Simulation summary

| Crystal | Symmetry | experimental value | Method | Calculated Eg^SOC [eV] |
|---|---|---|---|---|
| Ba2Ag3AlSn4 | P-4m2 | - | DFT (r2SCAN) | 0.00 |
| CaPdSn | P-62m | - | DFT (r2SCAN) | 0.00 |
| Sr2CoPtN | P4/mmm | - | DFT (r2SCAN) | 0.00 |
| BiCmTe3 | R3m | - | r2SCAN+rVV10 | 0.00 |
| Rh2ZnSn2 | P4/mbm | - | DFT (r2SCAN) | 0.00 |
| HfSiS | P4/nmm | band gap 0 eV (PbFCl-type tetragonal, metallic, no gap) | hybrid DFT (HSE06) | 0.00 |
| Ti2PtGa | P4/mmm | - | DFT (r2SCAN) | 0.00 |
| Ta3Mo3B4 | Amm2 | - | DFT (r2SCAN) | 0.00 |
| BaHfSb2 | R-3m | - | hybrid DFT (HSE06) | 0.00 |
| ScGaSn2 | P4/mmm | - | DFT (r2SCAN) | 0.00 |
| Ca2Eu2Bi2O | I4/mmm | - | r2SCAN+rVV10 | 0.09 |
| CoPt9Al2 | P4/mmm | - | DFT (r2SCAN) | 0.00 |